Calculated properties

1. VMoP2 (space group #194), in the unit cell of MnMoP2: GGA-PBEsol DOS within ~0.2 eV of EF 0.549 states/eV per atom, Hill-averaged shear modulus GH 142.4 GPa, Young's modulus E in the Hill approximation 358.4 GPa, c11 333.3 GPa, c12 132.9 GPa, c13 228.1 GPa
2. CdTe (space group #166): rev-vdW-DF2 atomic volume 32.6 Å3/atom [experiment: CdTe (F-43m): volume = 34.01 Å³/atom (diffraction)]
3. VB4 (space group #71): GGA-PBEsol atomic volume 7.7 Å3/atom
4. rock-salt InP (space group Fm-3m): GFN1-xTB (tight binding) Hill-averaged shear modulus GH 50.94 GPa, Young's modulus E in the Hill approximation 130.6 GPa, c11 264.6 GPa, c12 17.67 GPa, c44 25.40 GPa, Voigt-Reuss-Hill Poisson ratio ν_VRH 0.282 [experiment: InP (F-43m): shear modulus = 34 GPa, Poisson's ratio = 0.36; InP (zincblende, F-43m): Young's modulus = 92 GPa (single crystal, 300 K, any direction within (111) plane, derived from measured elastic constants, ultrasound velocity)]
5. ordered GaTe0.5S0.5 (space group #156), 33% unlike-species pairs, P3m1 ordering: PBEsol+D3(BJ) (remark: doubtful: it includes the strain energy of another functional's geometry) configurational energy (P63mc ordering taken as zero) -0.390 meV atom⁻¹
6. C4H16B5NO11 (space group #1), (001) in-plane biaxial strain of -1.5%: rVV10 (remark: doubtful: the cell isn't fully relaxed) calculated energy band gap 5.22 eV
7. AgAuCu3In (space group P3m1): r2SCAN-L (remark: doubtful: it includes the strain energy of another functional's geometry) formation energy per atom 0.02 eV per atom
8. Fe2ZnSi (space group P4/mmm), +3% uniaxial strain along [001]: DFT-LDA DOS within ~0.2 eV of EF 0.973 states/eV per atom, mean Fermi velocity ⟨vF⟩ 2.712 10⁵ m/s, spin polarization near EF -60.58 %, largest local spin magnetic moment μ_spin 0.667 μB, magnetocrystalline anisotropy energy E_MCA (positive favors an easy axis) 0.032 meV atom⁻¹, magneto-crystalline anisotropy energy (MAE) per volume (positive values favour an easy axis) 0.459 MJ/m³
9. NaNbO3 (space group #221): r2SCAN meta-GGA (remark: without LO-TO splitting) highest Γ-point phonon frequency 538 1/cm
10. Cs2InH5 (space group #123): PET-OMAD-S (machine-learned potential) (remark: without LO-TO splitting) highest Γ-point phonon frequency 1331 1/cm
11. LaAg7O12 (space group Im-3): AM05 DOS within ~0.4 eV of EF 0.362 states/eV per atom
12. BaSc2FeO6 (space group #148): GGA-PBEsol DOS within ~0.2 eV of EF 0.541 states/eV per atom, spin polarization near EF -100 %, largest local spin magnetic moment μ_spin 1.697 μB
13. In3Al2N2As3 (space group #160), (0001) in-plane biaxial strain of +2.4%: GGA-PBEsol DOS within ~0.2 eV of EF 0.078 states/eV per atom, strain energy 10.46 meV atom⁻¹, average in-plane stress (tensile positive) 3.348 GPa
14. MgCdCoAs2O8 (space group P1), +0.8% biaxial strain in the (001) plane: AM05 largest local spin magnetic moment μ_spin 2.581 μB
15. Ir4P4Se3S (space group #146): HSE06 hybrid DFT me* 0.60 mₑ
16. C15H26O3S (space group P1): rVV10 unit cell dimension a 5.122 angstrom, cell parameter along the b axis 6.304 angstrom, c lattice constant 12.33 angstrom, ρ_calc 1.308 g cm⁻³, mean nearest-neighbor separation 1.126 angstrom, shortest O–neighbor distance in the first coordination shell 0.987 angstrom
17. TaIr3 (space group #59): GGA-PBEsol atomic volume 14.7 Å3/atom [experiment: TaIr3 (Pm-3m): volume = 14.67 Å³/atom (diffraction)]
18. Sc5HfCu4 (space group #123): HSE06 hybrid DFT DOS within ~0.2 eV of EF 0.645 states/eV per atom
19. Co2PdPt4 (space group #107): r2SCAN meta-GGA calculated energy band gap 0.00 eV
20. Ag2AuI3Br2 (space group #2), in the unit cell of K2AuI3Br2: HSE06 hybrid DFT calculated energy band gap 1.00 eV
21. Cu3Te2 (space group #63): r2SCAN meta-GGA atomic volume 18.8 Å3/atom
22. bcc La, 2 GPa: MS2 calculated energy band gap 0.00 eV [experiment: La (γ, Im-3m) at ambient pressure: band gap = 0 eV (metallic, no gap)]
23. W2Mo (space group #63), (001) in-plane biaxial strain of +1.6%: GGA-PBEsol calculated energy band gap 0.00 eV
24. AmOBr, sheet, in-plane εxx = εyy = +1.5%: HSE06 hybrid DFT (remark: doubtful) calculated energy band gap 2.26 eV
25. NiAuPd3Ag (space group P-6m2): PET-OMat-S (machine-learned potential) formation energy per atom 0.11 eV per atom
26. SmIr3B (space group #221): WC net spin moment 1.01 μ_B/atom
27. Ga5N2P2As (space group C2221): HSE06 hybrid DFT (remark: doubtful: it includes the strain energy of another functional's geometry) configurational energy (Imm2 ordering taken as zero) -0.677 meV atom⁻¹
28. Ag2LaSbTe3S (space group #6), in the unit cell of Na2LaSbTe3S: evGW@r2SCAN calculated smallest valence-to-conduction band gap at the same k-point 1.610 eV
29. TiZn7 (space group #225): rMS-RPBEl atomic volume 14.8 Å3/atom
30. Ba2IrZnSe6 (space group #225): SCAN+rVV10 DOS within ~0.2 eV of EF 1.422 states/eV per atom
31. BaBi2S4 (space group #63), in the unit cell of SrBi2S4: r2SCAN meta-GGA strong-absorption onset (α = 10 μm⁻¹) 2.237 eV, R at 589 nm 36.64 %, 589 nm refractive index 4.041, 193 nm refractive index 1.423, extinction coefficient κ (λ = 193 nm) 1.555
32. Fe3CoPt4Ni4 (space group #25), under +5.4% shear between [001] and [100]: GGA-PBEsol calculated energy band gap 0.00 eV